Calculated properties

Q: What does DFT-PBEsol give for Sc2AgTiN4 (space group P-6m2) (-1% (0001) biaxial strain)?
A: The lattice constant a is 3.542 Å, the lattice constant c is 9.259 Å, the density is 4.981 g/cm³, the mean distance to the nearest neighbour is 2.034 Å, the shortest distance from Ag to its first shell of neighbours is 2.045 Å and the longest distance from Ag to its first shell of neighbours is 2.045 Å.

Task: estimate the DFT-PBEsol result for a sheet of MoTe2.
Answer: ionization potential 4.89 eV

Task: estimate the DFT-PBE result for ScCu3In2O6 (space group C2/m) (-2.25% uniaxial deformation along [100], cell otherwise fixed).
Answer: computed smallest direct gap 1.424 eV

Task: estimate the DFT-PBEsol result for InGaAl2O6 (space group R3) (-1% axial strain in the [0001] direction).
Answer: energy relative to the unstrained cell 0.936 meV/atom and uniaxial stress, positive in tension -2.857 GPa

Q: What does DFT-r2SCAN give for GeZrO4 (space group P21/m) (on the lattice of HfZrO4)?
A: The computed smallest direct gap is 3.773 eV.

In experiments on Sn (β-Sn, I41/amd), the highest zone-centre phonon is 132.5 cm⁻¹ (Γ5 mode, neutron scattering).
Q: What does rev-vdW-DF2 give for hexagonal close-packed elemental tin (remark: without LO-TO splitting)?
A: The highest zone-center phonon frequency is 90 cm⁻¹.

Q: What does PET-OMat-S (machine-learned potential) give for Li2VTe2 (space group P-4m2)?
A: The lowest optical phonon at the zone centre (negative if imaginary) is 63.78 cm⁻¹.

Q: What does DFT (LDA) give for caesium auride (CsAu) (space group Pm-3m) (-1.5% axial strain in the [111] direction)?
A: The mean electron effective mass is 0.18 electron masses.

When CsMnP (P4/nmm) is measured, the volume is 26.67 Å³/atom (diffraction).
Task: estimate the DFT-PBEsol result for CsMnP (space group P4/nmm) (antiferromagnetic order between adjacent (110) planes).
Answer: volume 30.8 Å³ per atom

Q: What does MACE-MPA-0 (machine-learned potential) give for FeCu2PtNi4 (space group P4mm) (remark: without LO-TO splitting)?
A: The highest zone-center phonon frequency is 253 cm⁻¹.

Q: What does DFT-PBE give for CuBiOTe (space group P4/nmm) (-0.5% biaxial strain in the (001) plane)?
A: The volume is 20.0 Å³ per atom.

Q: What does DFT-PBEsol give for zirconium nickel stannide (ZrNiSn) (space group P-62m) (at the lattice parameters of ZrNiAl)?
A: The density of states within about 0.2 eV of the Fermi level is 0.857 states/eV per atom.

When Si0.5Ge0.5 (diamond-type random alloy, Fd-3m) is measured, the highest zone-centre phonon is 490 cm⁻¹ (film, 300 K, Raman scattering).
Q: What does DFT-PBE give for zinc-blende SiGe (space group F-43m) (+0.5% biaxial strain in the (001) plane) (remark: without LO-TO splitting)?
A: The highest zone-center phonon frequency is 395 cm⁻¹.

Task: estimate the HSE06@PBE result for a 2D form of SnBiInTe4.
Answer: computed band gap 0.60 eV

Q: What does DFT-PBEsol give for LuGa2AlS6 (space group R3) (+1.5% (0001) biaxial strain)?
A: The hole mass (harmonic mean over directions) is 0.770 m_e, the energy relative to the unstrained cell is 4.339 meV/atom and the mean in-plane stress, positive in tension is 2.455 GPa.

Q: What does PET-OMat-S (machine-learned potential) give for W2Mo (space group Fmmm) (-3% uniaxial strain along [100])?
A: The energy relative to the unstrained cell is 17.95 meV/atom and the uniaxial stress, positive in tension is -11.95 GPa.

Q: What does DFT-r2SCAN give for Sc2AlGaO6 (space group R3) (remark: doubtful: it includes the strain energy of another functional's geometry)?
A: The formation energy is -3.25 eV per atom.

Task: estimate the WC result for FePt5 (space group P-3m1).
Answer: computed band gap 0.00 eV

Q: What does DFT-PBE give for ScAl4BN6 (space group P3m1) (at the lattice parameters of GaAl4BN6)?
A: The mean distance to the nearest neighbour is 1.814 Å and the mean distance from the Sc site to its 4 nearest neighbours is 2.010 Å.

Q: What does SCAN give for W4GaAlC2 (space group P-6m2)?
A: The density of states within about 0.2 eV of the Fermi level is 0.512 states/eV per atom.

Q: What does PBE+SOC give for HfMoCN (space group P3m1)?
A: The density of states within about 0.2 eV of the Fermi level is 0.366 states/eV per atom and the mean Fermi velocity is 3.796 10⁵ m/s.

Q: What does PET-MAD-S 1.6 (machine-learned potential) give for TaNb4N5 (space group Cm)?
A: The bulk modulus is 265 GPa.

Task: estimate the DFT (LDA) result for a sheet of InGaSe2 (remark: without LO-TO splitting).
Answer: highest zone-center phonon frequency 276 cm⁻¹

Q: What does WC give for InGaAl4P6 (space group C222) (-0.75% axial strain in the [010] direction)?
A: The computed smallest direct gap is 1.490 eV.

Q: What does DFT (LDA) give for Co3Ni5Si3Ge (space group Pm)?
A: The volume is 10.4 Å³ per atom.

In experiments on unstrained SbNbO4 (Pna21), the band gap is 3.1 eV (powder).
Q: What does DFT (LDA) give for stibiocolumbite (SbNbO4) (+1% biaxial (001) strain at constant perpendicular cell length)?
A: The computed band gap is 2.57 eV.

Task: estimate the DFT-PBEsol result for AuScAg2 (space group Fm-3m) (at the lattice parameters of AuScZn2).
Answer: lowest optical phonon at the zone centre (negative if imaginary) 164.7 cm⁻¹

Task: estimate the SevenNet-0 (machine-learned potential) result for MoRhAl (space group Pmmm).
Answer: volume 17.6 Å³ per atom

Task: estimate the MACE-MPA-0 (machine-learned potential) result for NbVNi6 (space group C2/m) (+1% axial strain in the [001] direction).
Answer: energy relative to the unstrained cell 0.671 meV/atom and uniaxial stress, positive in tension 1.832 GPa

Task: estimate the LDA (VWN) result for CdI2-type vanadium dichloride (remark: not the ground state).
Answer: mean electron effective mass 1.19 electron masses

Q: What does DFT-PBE give for InCrO3 (space group Pna21)?
A: The net magnetic moment is 0.60 μB per atom.

Task: estimate the SevenNet-0 (machine-learned potential) result for TiCrCo2Sb2 (space group R3m).
Answer: formation energy -0.32 eV per atom